Computed values

- rhombohedral RbLaS2 [R3m]: DFT-PBEsol (remark: without LO-TO splitting) highest phonon wavenumber at q = 0 (without LO–TO splitting) 240 cm-1
- orthorhombic La2InGa3Al4 [Amm2], +1.6% uniaxial strain along [001]: DFT-PBEsol (remark: without LO-TO splitting) highest phonon wavenumber at q = 0 (without LO–TO splitting) 291 cm-1
- NiAgZn5 [P4/mmm]: DFT-PBEsol (remark: without LO-TO splitting) highest phonon wavenumber at q = 0 (without LO–TO splitting) 259 cm-1
- 1T-SnSe2 [P-3m1]: vdW-DF (remark: without LO-TO splitting) highest phonon wavenumber at q = 0 (without LO–TO splitting) 224 cm-1
- orthorhombic Cu2HgPbSe2Te2 [Fmm2]: DFT-r2SCAN (remark: without LO-TO splitting) highest phonon wavenumber at q = 0 (without LO–TO splitting) 171 cm-1
- monoclinic RuGe2 [C2/m], +0.5% uniaxial strain along [100]: DFT-PBEsol (remark: without LO-TO splitting) highest phonon wavenumber at q = 0 (without LO–TO splitting) 330 cm-1
- Sr4SnS5 [R-3m]: DFT-PBEsol (remark: without LO-TO splitting) highest phonon wavenumber at q = 0 (without LO–TO splitting) 275 cm-1
- monoclinic Ag2InGaSe2Te2 [C2], +2% biaxial strain in the (001) plane: DFT-HSE06 (remark: without LO-TO splitting) highest phonon wavenumber at q = 0 (without LO–TO splitting) 216 cm-1
- monoclinic ScInSe3 [P2_1/m]: DFT-r2SCAN (remark: without LO-TO splitting) highest phonon wavenumber at q = 0 (without LO–TO splitting) 286 cm-1
- tetragonal CaAg2S2 [I4/mmm]: DFT-PBEsol (remark: without LO-TO splitting) highest phonon wavenumber at q = 0 (without LO–TO splitting) 276 cm-1
- orthorhombic MgYZn4 [Immm]: DFT-r2SCAN (remark: without LO-TO splitting) highest phonon wavenumber at q = 0 (without LO–TO splitting) 230 cm-1
- LaPdPt4 [Cmmm], on the lattice of LaPdNi4: DFT-PBEsol (remark: without LO-TO splitting) highest phonon wavenumber at q = 0 (without LO–TO splitting) 378 cm-1
- cubic NiAl7 [Fm-3m]: EAM (force field) (remark: without LO-TO splitting) highest phonon wavenumber at q = 0 (without LO–TO splitting) 328 cm-1
- trigonal K3ClBr2 [P-3m1], at 0.5 GPa: DFT-r2SCAN (remark: without LO-TO splitting) highest phonon wavenumber at q = 0 (without LO–TO splitting) 174 cm-1
- rhombohedral COSe [R3m], on the lattice of COS: r²SCAN+D3(BJ) (remark: without LO-TO splitting) highest phonon wavenumber at q = 0 (without LO–TO splitting) 2015 cm-1
- tetragonal MgCd2Sn2Te5 [I-4m2]: DFT-PBEsol (remark: without LO-TO splitting) highest phonon wavenumber at q = 0 (without LO–TO splitting) 260 cm-1
- scheelite-type HfGeO4, +2.4% uniaxial strain along [100], other dimensions held: DFT-PBEsol (remark: without LO-TO splitting) highest phonon wavenumber at q = 0 (without LO–TO splitting) 745 cm-1
- hexagonal Hf2S [P6_3/mmc], +1.2% biaxial strain in the (10-10) plane: MACE-MPA-0 (machine-learned potential) (remark: without LO-TO splitting) highest phonon wavenumber at q = 0 (without LO–TO splitting) 269 cm-1
- cubic RuTe2 [Pa-3], at 3 GPa: DFT-r2SCAN (remark: without LO-TO splitting) highest phonon wavenumber at q = 0 (without LO–TO splitting) 239 cm-1; vs expt.: RuTe2 (Pa-3) at ambient pressure: highest zone-centre phonon = 247 cm⁻¹ (single crystal, 80 K, far-infrared reflectance peak)
- orthorhombic Si2Ge3C [Imm2], at 5 GPa: GFN1-xTB (tight binding) (remark: without LO-TO splitting) highest phonon wavenumber at q = 0 (without LO–TO splitting) 541 cm-1
- D022 TaPd3 [I4/mmm], +1.5% biaxial strain in the (001) plane: EAM (force field) (remark: without LO-TO splitting) highest phonon wavenumber at q = 0 (without LO–TO splitting) 189 cm-1
- monoclinic Ga3BNAs3 [Cm]: DFT-r2SCAN (remark: without LO-TO splitting) highest phonon wavenumber at q = 0 (without LO–TO splitting) 800 cm-1
- cubic MnCu4In [F-43m], +3% uniaxial strain along [110]: DFT-r2SCAN (remark: without LO-TO splitting) highest phonon wavenumber at q = 0 (without LO–TO splitting) 323 cm-1
- trigonal TlSiS3 [P-31m]: r²SCAN+D3(BJ) (remark: without LO-TO splitting) highest phonon wavenumber at q = 0 (without LO–TO splitting) 535 cm-1
- rhombohedral Mo2WB6 [R-3m]: DFT-PBEsol (remark: without LO-TO splitting) highest phonon wavenumber at q = 0 (without LO–TO splitting) 899 cm-1
- In2AlBi3 [Cm], on the lattice of In2AlSb3: PET-OMAD-S (machine-learned potential) (remark: without LO-TO splitting) highest phonon wavenumber at q = 0 (without LO–TO splitting) 246 cm-1
- tetragonal CaIrRuGe2 [I-4m2]: HISS (remark: without LO-TO splitting) highest phonon wavenumber at q = 0 (without LO–TO splitting) 287 cm-1
- PtO2 [P63mc], +2% biaxial strain in the (0001) plane: r²SCAN+D3(BJ) (remark: without LO-TO splitting) highest phonon wavenumber at q = 0 (without LO–TO splitting) 578 cm-1; vs expt.: unstrained PtO2 (α, P-3m1): highest zone-centre phonon = 560 cm⁻¹ (Eg, highest of Raman-active modes only, Raman scattering)
- tetragonal SrCuAsF [P4/nmm], +2.25% shear strain between [100] and [001]: SevenNet-0 (machine-learned potential) (remark: without LO-TO splitting) highest phonon wavenumber at q = 0 (without LO–TO splitting) 279 cm-1
- TiWS3Se [P3m1]: rVV10 (remark: without LO-TO splitting) highest phonon wavenumber at q = 0 (without LO–TO splitting) 384 cm-1
- hexagonal NbRuGe [P-6m2]: DFT-PBEsol (remark: without LO-TO splitting) highest phonon wavenumber at q = 0 (without LO–TO splitting) 274 cm-1
- cubic Ti2CoPb [F-43m]: DFT-PBEsol (remark: without LO-TO splitting) highest phonon wavenumber at q = 0 (without LO–TO splitting) 250 cm-1